Simulation summary

Ca2ZnSi (Amm2) by GGA-PBEsol -> room-temperature resistivity 33.8 micro-ohm cm
SrAu3Ag2 (P6/mmm) by GGA-PBEsol -> room-temperature resistivity 11.4 micro-ohm cm
ScNiAl2 (Cmcm) by GGA-PBEsol -> room-temperature resistivity 18.6 micro-ohm cm
beta-WP2, shear strain of +2.25% between the [010] and [100] directions by GGA-PBEsol -> room-temperature resistivity 36.2 micro-ohm cm
TiZnGa (P-6m2) by GGA-PBEsol -> room-temperature resistivity 31.9 micro-ohm cm
MgZrPd2 (P4/mmm) by GGA-PBEsol (remark: doubtful) -> room-temperature resistivity 24.6 micro-ohm cm
CaPdN (P4/mmm) by r²SCAN -> room-temperature resistivity 6.7 micro-ohm cm
Ca3ZnAl3Ge2 (P-62m) by r²SCAN -> room-temperature resistivity 57.3 micro-ohm cm
V5Ru (Cmmm) by GGA-PBEsol -> room-temperature resistivity 13.1 micro-ohm cm
ScRhCu2 (P4/mmm) by r²SCAN -> room-temperature resistivity 11.1 micro-ohm cm
Hf2ZrC3 (I4/mmm) by r²SCAN -> room-temperature resistivity 16.2 micro-ohm cm
LaIrPt (Imma) by r²SCAN -> room-temperature resistivity 43.0 micro-ohm cm
CaSr4 (R-3m), on the lattice of BaSr4 by GGA-PBEsol (remark: doubtful) -> room-temperature resistivity 45.9 micro-ohm cm
PdAs2 (Pnnm) by r²SCAN -> room-temperature resistivity 17.6 micro-ohm cm
MgScRu (P-62m) by GGA-PBEsol -> room-temperature resistivity 39.7 micro-ohm cm
Ti2W3CN4 (P3m1) by r²SCAN -> room-temperature resistivity 42.7 micro-ohm cm
MgLaIrGe2 (I-4m2) by GGA-PBEsol -> room-temperature resistivity 32.2 micro-ohm cm
LaCo2B2 (I4/mmm), external pressure of 12 GPa by r²SCAN -> room-temperature resistivity 17.9 micro-ohm cm [lab value: LaCo2B2 (I4/mmm) at ambient pressure: resistivity = 70 μΩ cm (polycrystal, 300 K, DC four-probe)]
TiCu2 (P6/mmm) by GGA-PBEsol -> room-temperature resistivity 22.3 micro-ohm cm
Nb5Ta2 (R-3m) by GGA-PBEsol -> room-temperature resistivity 19.3 micro-ohm cm
TiMoCu (P4/nmm) by r²SCAN -> room-temperature resistivity 13.0 micro-ohm cm
ZrAuLi2 (Pmm2) by r²SCAN -> room-temperature resistivity 54.2 micro-ohm cm
ordered Ti0.75Zr0.25Ru (Pmmm), fixed Ti3NbRu4 cell by r²SCAN -> room-temperature resistivity 5.8 micro-ohm cm
IrCu (P4/nmm), fixed AgCu cell by GGA-PBEsol -> room-temperature resistivity 22.7 micro-ohm cm